1. MoRh2Zn in #123: PET-MAD-S 1.6 (machine-learned potential) polycrystalline shear modulus in the Voigt-Reuss-Hill approximation 97.03 GPa, aggregate Young's modulus Y (VRH) 251.6 GPa, C11 342.8 GPa, C12 123.3 GPa, C13 165.3 GPa, C33 264.6 GPa
2. Sn5GeSi4C2 in #8, ε_biax = -2% in the (001) plane: PBEsol (remark: without LO-TO splitting) highest phonon wavenumber at q = 0 (without LO–TO splitting) 803 cm-1
3. BaMgSi in #129: vdW-DF3-opt1 density of states within about 0.2 eV of the Fermi energy 0.117 states/eV per atom
4. Ca2CoPt3 in #12: r2SCAN density of states within about 0.4 eV of the Fermi energy 0.529 states/eV per atom, polycrystalline shear modulus in the Voigt-Reuss-Hill approximation 56.66 GPa, aggregate Young's modulus Y (VRH) 148.0 GPa, largest atomic spin magnetic moment 1.954 Bohr magnetons, Poisson's ratio (Hill) 0.306, longitudinal sound velocity vl (polycrystalline) 4.265 km s⁻¹
5. HfTiSe2Te2 in #164: HSE06+D3(BJ) V/N 23.7 Å³/atom
6. HfAgZn2 in #216: r2SCAN V/N 16.5 Å³/atom
7. Cu2HgSnSe2Te2 in #42, +0.5% [010] uniaxial strain: HSE06 (remark: doubtful) calculated band-gap energy 0.24 eV
8. Mg2H2O3 in #164, -3% [11-20] uniaxial strain: HSE06+D3 V/N 8.2 Å³/atom
9. V3Ir5 in #38: r2SCAN-L (remark: doubtful: it includes the strain energy of another functional's geometry) formation enthalpy -0.49 eV per atom
10. W2Ru5Ir in #38: PBEsol density of states within about 0.2 eV of the Fermi energy 0.848 states/eV per atom, polycrystalline shear modulus in the Voigt-Reuss-Hill approximation 200.4 GPa, aggregate Young's modulus Y (VRH) 504.8 GPa, Poisson's ratio (Hill) 0.260, longitudinal sound velocity vl (polycrystalline) 6.235 km s⁻¹, transverse acoustic velocity vT in polycrystalline form 3.553 km s⁻¹
11. Sc3IrPt2 in C2/m: PET-OMAD-S (machine-learned potential) V/N 16.9 Å³/atom
12. LaLuScAu3 in #139: LDA density of states within about 0.4 eV of the Fermi energy 0.822 states/eV per atom
13. LaCuOS in #129: MACE-MPA-0 (machine-learned potential) V/N 17.1 Å³/atom; vs experimental value: volume 17.00 Å³/atom (diffraction)
14. CaNb2O6 in #12: r2SCAN (remark: doubtful) harmonic mean of the directional hole effective masses 1.507 mₑ
15. Y2Au2In in #65: WC calculated band-gap energy 0.00 eV
16. Cu2SbPS8 in #5: r2SCAN+D3(BJ)-ATM+SOC formation enthalpy -0.17 eV per atom